## KBa16Ag15Sb15P (space group P-6m2)
HSEsol results
cell volume per atom: 30.7 Å³ per atom

## Bi2In4S9 (space group P21/m)
HSE06+D3 results
cell volume per atom: 22.4 Å³ per atom
measured: volume 23.40 Å³/atom (diffraction)